crystal, symmetry, case, theory, remark, result, measured
LiNbO3-type magnesium titanate, "R3c, No. 161", -, optB88-vdW, -, computed largest energy gap near the Fermi level 3.501 eV; computed highest occupied to lowest unoccupied eigenvalue gap 3.501 eV, MgTiO3 (R-3): band gap 3.7 eV (298 K)
Sn3GeO8, C222, -, DFT (PBEsol), -, computed largest energy gap near the Fermi level 1.372 eV; computed highest occupied to lowest unoccupied eigenvalue gap 1.372 eV, -
ordered Cd0.75Hg0.25Se, "Pm, No. 6", -, DD-RSH-CAM, -, computed largest energy gap near the Fermi level 1.420 eV; computed highest occupied to lowest unoccupied eigenvalue gap 1.420 eV, -
wurtz-stannite MgCu2SiSe4, -, "Fe_Mg center, 1 of 8 replaced", AM05, doubtful, computed largest energy gap near the Fermi level 0.336 eV, -
InBiTe2, R3m, -, rMS-RPBEl, -, computed largest energy gap near the Fermi level 0.477 eV; computed highest occupied to lowest unoccupied eigenvalue gap 0.477 eV, -
ordered Cd0.75Zn0.25S0.75Se0.25, "Amm2, No. 38", "Cd_i^{0} center, periodic cell with 32 atoms", hybrid DFT (HSE06), -, computed largest energy gap near the Fermi level 0.862 eV; computed highest occupied to lowest unoccupied eigenvalue gap 0.862 eV, -
Cs2AcLaS4, "P2/m, No. 10", "V_Cs^{0} center (site 1 of 2), periodic cell with 32 atoms", RS-DDH, -, computed largest energy gap near the Fermi level 3.162 eV; total spin moment m_s of the cell 1 Bohr magnetons; maximum local spin moment 0.132 Bohr magnetons, -
m-lanthanum niobate, -, "In_Nb center, 1 of 4 replaced", DFT-LDA, -, computed largest energy gap near the Fermi level 3.565 eV; computed highest occupied to lowest unoccupied eigenvalue gap 0.000 eV, "undoped LaNbO4 (monoclinic fergusonite, C2/c): band gap 4.35 eV (powder, UV-vis diffuse reflectance)"
Pb3Hf2TiO9, P3m1, "Nb substituting for Hf (site 1 of 2), 1 in 4", hybrid DFT (HSE06), -, computed largest energy gap near the Fermi level 3.290 eV; computed highest occupied to lowest unoccupied eigenvalue gap 0.000 eV; total spin moment m_s of the cell 1 Bohr magnetons; maximum local spin moment 0.434 Bohr magnetons, -
BeCu2SiSe4, I-42m, -, hybrid DFT (HSE06), -, computed largest energy gap near the Fermi level 1.780 eV; computed highest occupied to lowest unoccupied eigenvalue gap 1.780 eV, -
WMo2S5Te, -, "V_S^{0} center (site 5 of 5) in a sheet, periodic cell with 27 atoms", HISS, -, computed largest energy gap near the Fermi level 1.558 eV; computed highest occupied to lowest unoccupied eigenvalue gap 1.558 eV, -
X2-Y2SiO5, C2/c, "Pb substituting for Y (6-fold site), 1 in 8", optB88-vdW, -, computed largest energy gap near the Fermi level 3.594 eV; computed highest occupied to lowest unoccupied eigenvalue gap 0.019 eV, undoped Y2SiO5 (C2/c): optical gap 6.69 eV (8 K)
Ca2B2SiO7, "P-421m, No. 113", "Bi_Ca center, 1 of 8 replaced", DFT (PBEsol), doubtful: the cell isn't fully relaxed, computed largest energy gap near the Fermi level 3.550 eV; computed highest occupied to lowest unoccupied eigenvalue gap 0.652 eV, -
Cd4SSeTe2, I-42m, "Po substituting for S, 1 in 4", DFT (PBEsol), -, computed largest energy gap near the Fermi level 0.329 eV; computed highest occupied to lowest unoccupied eigenvalue gap 0.329 eV, -
MgTa2O6 (magnesium tantalate), "P42/mnm, No. 136", "Ge_Mg center, 1 of 4 replaced", PBEsol0, -, computed largest energy gap near the Fermi level 2.619 eV; computed highest occupied to lowest unoccupied eigenvalue gap 2.619 eV, "MgTa2O6 (P42/mnm): optical gap 4.28 eV (at an unstated temperature, from the absorption edge in transmission, on a single crystal)"
ordered Hf0.5Zr0.25Ti0.25O2, "P-42m, No. 111", "F_i^{0} center, periodic cell with 24 atoms", MS0, -, computed largest energy gap near the Fermi level 3.775 eV; computed highest occupied to lowest unoccupied eigenvalue gap 0.000 eV, -
Zn2CdTe3, "Cmc21, No. 36", "H_i^{0} center, periodic cell with 36 atoms", r2SCAN+D3(BJ), -, computed largest energy gap near the Fermi level 0.772 eV; computed highest occupied to lowest unoccupied eigenvalue gap 0.336 eV, -
MgAg2SiSSe3, "Cm, No. 8", "Hg_Ag center, 1 of 8 replaced", r2SCAN+rVV10, -, computed largest energy gap near the Fermi level 0.646 eV; computed highest occupied to lowest unoccupied eigenvalue gap 0.000 eV, -
ZnAl6SnN8, "P-42m, No. 111", "Ga_Al center (site 3 of 3), 1 of 12 replaced", DFT (r2SCAN), -, computed largest energy gap near the Fermi level 2.247 eV; computed highest occupied to lowest unoccupied eigenvalue gap 2.247 eV, -
Ca2IrNiO6, "C2/m, No. 12", -, r2SCANh, -, computed largest energy gap near the Fermi level 1.105 eV; computed highest occupied to lowest unoccupied eigenvalue gap 1.105 eV; maximum local spin moment 1.784 Bohr magnetons, -
CrAlF6, P-31c, "neutral F vacancy, 48-atom cell", DD-r2SCANH, doubtful, computed largest energy gap near the Fermi level 5.517 eV, -
ordered Hg0.2Zn0.8S, "I-4, No. 82", "H_i^{0} center, periodic cell with 30 atoms", hybrid DFT (HSE06), -, computed largest energy gap near the Fermi level 1.813 eV; computed highest occupied to lowest unoccupied eigenvalue gap 0.353 eV; total spin moment m_s of the cell 1 Bohr magnetons; maximum local spin moment 0.092 Bohr magnetons, -
VB2F8, "C2/m, No. 12", "O_F center (site 3 of 3), doped with 12.5% oxygen", HSE12s, doubtful, computed largest energy gap near the Fermi level 4.862 eV, -
ordered LiIn0.5Al0.5Se2, "I-42m, No. 121", "V_In^{0} center, periodic cell with 40 atoms", DD-RSH-CAM, doubtful, computed largest energy gap near the Fermi level 1.660 eV, -